formula	symmetry	case	method	remark	result	measured
SmAuSb₂	P4/nmm	-	r2SCAN+rVV10	-	bulk modulus 80 GPa	-
TlZrTe2	P-3m1	-	r²SCAN	-	density 7.36 g/cm³; energy above competing phases -7 meV/atom; cohesive energy 3.91 eV/atom; states at Fermi level 0.45 per eV per atom	-
YMg2Cu9	P63/mmc	-	r²SCAN	-	volume 14.2 Å³ per atom	-
NbNi₂(211) surface	Fd-3m	-	r²SCAN	-	work function 4.44 eV	-
Fe₈Co₂Ga	C2/m	-	r²SCAN	-	magnetic moment 2.21 μB per atom	-
Y5ZrN4	C2/m	-	r²SCAN	-	magnetic moment 0.00 μB per atom	-
SnGe₂Si(111) surface	I-42d	-	r²SCAN	may be polar	surface energy 1.13 J/m²	-
Cu₃Ta₂₂S₃₆	Cm	neutral copper vacancy (V_Cu)	r²SCAN	-	change of the net moment by a vacancy 0.13 μB	-
CaMo₂O₇	P2₁	phosphorus atom occupying a molybdenum lattice site (P_Mo)	the study of a defect (r2SCAN, against HSE06's band edges)	-	defect's formation energy in mid-gap, under the growth that favours it 0.51 eV	-
ScPtGe	Pnma	-	r2SCAN+rVV10	-	density 10.07 g/cm³; energy above competing phases -87 meV/atom; cohesive energy 5.95 eV/atom; states at Fermi level 0.36 per eV per atom	-
Pt₃Be₂Zn	P4/mmm	-	r²SCAN	-	density 15.03 g/cm³; energy above competing phases 0 meV/atom; cohesive energy 5.09 eV/atom; states at Fermi level 0.17 per eV per atom	-
LaTiN₂(001) surface	P4/nmm	-	r²SCAN	on (001), O next to La, H to N	energy of H2O's fragments side by side in r2SCAN -1.61 eV	-
chalcopyrite InGaP₂	I-42d	-	r²SCAN	-	formation energy -0.44 eV per atom	-
ZrTiAl	P6₃/mmc	no spin	r²SCAN	-	formation energy -0.31 eV per atom	-
Sr₂CuGe₂O₇	P-42₁m	-	r²SCAN	-	largest atomic moment 0.69 μB; magnetisation 0.00 T; lead of parallel spins over the best other order -1 meV per magnetic atom	-
tetragonal Fe₂B(211) surface	-	-	RPBE	-	adsorption energy of H by RPBE -0.58 eV; adsorption energy of CH3 by RPBE 0.67 eV; adsorption energy of H less that of CH3 by RPBE -1.25 eV	-
Ni3Si2	Cmcm	interstitial C	r²SCAN	-	binding energy of one added C atom -2.58 eV; volume that one added C atom takes up 9.1 Å³; change of the cell's net moment with one C atom added 0.00 μB	-
half-Heusler ZrNiSn(110) surface	F-43m	no spin	r²SCAN	-	ionization energy 4.16 eV	-
Ti₄BN₂	P-1	-	r²SCAN	-	formation energy -1.40 eV per atom	-
ScRuGe	P-62m	(20-21) surface	r2SCAN+rVV10	-	surface energy 2.21 J/m²	-
La3Sn	Pm-3m	-	r²SCAN	-	volume 32.1 Å³ per atom	volume 33.65 Å³/atom (diffraction)
NaPd₃B	Pm-3m	-	r²SCAN	-	volume 14.6 Å³ per atom	-
LaMg₆Ag₄	P-6m2	-	r²SCAN	-	formation energy -0.20 eV per atom	-
Sr2GeSe4	Ama2	-	r²SCAN	-	volume 29.4 Å³ per atom	volume 28.70 Å³/atom (diffraction)
Y₂Ir₂O₇	Fd-3m	-	r²SCAN	-	formation energy -2.30 eV per atom	-
HgCd₂Te₃	Cc	-	r²SCAN	-	density 6.33 g/cm³; energy above competing phases 4 meV/atom; cohesive energy 2.01 eV/atom	-
β-Si₃N₄	P6₃/m	chromium atom occupying a silicon lattice site (Cr_Si)	r2SCAN, against HSE06's band edges	-	defect's donor level, below the conduction-band bottom 4.72 eV; defect's acceptor level, above the valence-band top 2.97 eV; defect's deepest level, from the nearer band edge 2.80 eV; peak of the defect's emission 2.18 eV; defect's classical barrier to capture 1.52 eV	-
monoclinic Sr₂SiO₄	-	-	r²SCAN	-	volume 14.0 Å³ per atom	-
Ta4W2Mo3	P-3m1	-	r²SCAN	-	magnetic moment 0.00 μB per atom	-
LiSr15Cu8Ir8O48	P1	-	r2SCAN+U	-	shear modulus 53 GPa; Young's modulus 139 GPa	-
Zn₇PdHf₈F₄₈	R-3	-	PBE0	-	computed band gap 5.41 eV	-
Zr₉C₄O₂	C2/m	-	r²SCAN	-	volume 15.3 Å³ per atom	-